Task: estimate the PBE0 result for Mg2MnWO6 in No. 146.
Answer: calculated smallest direct gap 4.20 eV, ρ<sub>calc</sub> 5.86 g/cm3 and energy above the lowest-energy combination of other phases 16 meV per atom

Q: What does hybrid DFT (HSE06) give for Zr<sub>3</sub>N<sub>4</sub> in Pnma?
A: The calculated smallest direct gap is 1.99 eV and the calculated E<sub>g</sub>^SOC is 1.99 eV.
Measurements on it find a band gap of 1.8 eV (optical absorption). Measurements on Zr3N4 (cubic (c-Zr3N4), I-43d) find a band gap of 1.6 eV.